Simulation summary

## Hf₂SSe₃ (space group C2/m, #12), ultrathin sheet, 3 layers
HSE06@PBE results
calculated band gap: 1.28 eV
lab value: bulk Hf2SSe3 (alloy, P-3m1): band gap = 1.35 eV (300 K, optical absorption edge)

## PbCdSeTe (space group R3m), neutral Te vacancy, 28-atom cell
PBEsol results
calculated energy separation between the highest filled and lowest empty states: 0.051 eV

## NbO₂, neutral vacant Nb site (VNb) in a sheet, under +1% of biaxial strain in its plane, 36-atom cell, Nb-rich
MACE-MPA-0 (machine-learned potential) results
formation enthalpy: 3.83 eV

## MnFeB₂ (100) surface (space group Pmn2₁, #31), 8.9 Å film
PBEsol results
average nearest-neighbor distance: 1.928 angstrom
film thickness t from the outermost nuclear positions: 7.394 angstrom
minimum interatomic distance: 1.751 angstrom

## Ta₃SnS₆ (space group P6₃/mcm, #193)
PBEsol results
electronic density of states near the Fermi level (within about 0.4 eV): 0.260 states/eV per atom

## NaLiNb₂O₆ (space group R3, #146), Pb on the Li site (PbLi), 1 in 4
PBE results
lattice parameter along the a axis: 5.533 angstrom
lattice constant c: 13.94 angstrom
doped-site bond distance d_avg, averaged over the 6 nearest neighbours: 2.571 angstrom
change in average atomic volume: 4.362 %

## WFeCo₂P₂ (100) surface (space group Pmn2₁, #31), 5.4 Å film
PBEsol results
specific surface energy: 2.55 J m-2

## L12 Fe₃Pt (111) surface, 6.4 Å film
PBE results
total magnetic moment per atom: 2.27 μB per atom

## ScAl₃O₆ (space group R3, #146), F on the O site (FO) (site 1 of 2), 1 in 24
PBE results
remark: doubtful: it includes the strain energy of another functional's geometry
substitution energy: 2.54 eV

## CaMnSi (space group P4/nmm, #129)
r2SCAN results
total magnetic moment per atom: 0.80 μB per atom

## WTi₃C₄ (11-20) surface (space group R-3m, #166), 7.6 Å film
PBEsol results
electronic density of states near the Fermi level (within about 0.2 eV): 0.368 states/eV per atom

## diamond-cubic Ge (space group Fd-3m)
PBE results
electronic density of states near the Fermi level (within about 0.4 eV): 0.043 states/eV per atom

## Cd2SeTe (space group P3m1), (11-20) surface, 6.7 Å film
PBE0@PBE results
ionization potential: 6.46 eV

## Mg3ZnO4 (space group P-43m)
PET-MAD-S 1.6 (machine-learned potential) results
B0: 129 GPa

## Fe₂SSe (space group P4mm, #99)
PBE+D3(BJ) results
remark: doubtful
B0: 51 GPa

## Mg₂Ga₃AlO₈ (space group Imm2, #44), neutral vacant Mg site (VMg), 28-atom cell
LDA results
net spin magnetic moment per cell: 2 μB
highest spin moment of any atom: 0.309 μB

## MgZnO₂ (space group P4/mmm, #123), neutral vacant Zn site (VZn), 32-atom cell
HSE06+D3(BJ) results
remark: doubtful
net spin magnetic moment per cell: 1.995 μB

## CoAuIn₂Al₂ (space group R-3m, #166)
PBE results
electronic density of states near the Fermi level (within about 0.2 eV): 0.521 states/eV per atom

## TaW₂MoN₄ (11-20) surface (space group P3m1, #156), 5.7 Å film
PET-MAD-S 1.6 (machine-learned potential) results
specific surface energy: 2.40 J m-2

## TlBi₂ (11-20) surface (space group P6/mmm, #191), 8.6 Å film
PBE results
average nearest-neighbor distance: 3.296 angstrom
film thickness t from the outermost nuclear positions: 5.752 angstrom
minimum interatomic distance: 3.212 angstrom

## Fe2Ni (space group Cmme), (110) surface, 4.6 Å film
PBEsol results
electronic density of states near the Fermi level (within about 0.2 eV): 1.185 states/eV per atom
highest spin moment of any atom: 2.735 μB

## Li7ZnSi4 (space group R3m), close pair
PBEsol results
remark: doubtful
defect pairing energy (negative when pairing is favourable): -0.026 eV

## Ta₂NbP₃ (010) surface (space group Amm2, #38), 6.6 Å film
PBEsol results
calculated band gap: 0.00 eV

## AgPt (space group P4/mmm)
PBE results
atomic volume: 16.5 Å³/atom